Ag11CuSn4 intermetallic (Pmm2), -2.4% (001) biaxial strain
functional: LDA
calculated bandgap: 0.0 eV

Li2O (Fm-3m), +3.6% biaxial strain in the (001) plane
functional: PBE
lowest ω_opt(Γ) (< 0 if imaginary): 378.1 1/cm
average ε∞: 2.949
mean long-wavelength refractive index: 1.717
signed birefringence (nε − nω): 0.006
measured: unstrained Li2O (Fm-3m): electronic permittivity 2.68 (infrared reflectivity); unstrained Li2O (cubic, Fm-3m): refractive index 1.644 (at 589 nm, 298 K)

WMo2S6, sheet, +2.4% biaxial strain in its plane
functional: rev-vdW-DF2
strain energy Es: 17.83 meV/atom
mean in-plane 2D stress (positive = tensile): 3.908 N/m

SiGe2C (P-4m2), +1.5% strain along [100], no Poisson relaxation
functional: GFN1-xTB (tight binding)
near-Fermi-level density of states (DOS, window half-width ≈ 0.2 eV): 0.093 states/eV per atom
strain energy Es: 1.899 meV/atom
uniaxial stress (+ tensile, − compressive): 2.237 GPa

Fe2WMoO8 (iron tungsten molybdenum oxide) (P2)
functional: PBE
a-axis lattice constant: 4.695 angstrom
b-axis lattice constant: 5.716 angstrom
lattice constant c: 4.979 angstrom
mass density: 6.456 g/cm^3
average nearest-neighbor distance: 1.899 angstrom
β (conventional cell): 90.24 degrees

LiBiO3 (lithium bismuth oxide) (R3c), lattice parameters set to LiNbO3 values
functional: LDA
remark: without LO-TO splitting
top zone-centre optical mode: 649 1/cm

ordered Na2S0.5Se0.5 (P4/mmm), -2% (001) biaxial strain
functional: PBE0@PBE
calculated minimum direct band gap: 3.934 eV

ordered Cd0.5Zn0.5Sb2 (F222)
functional: PBE
calculated bandgap: 0.0 eV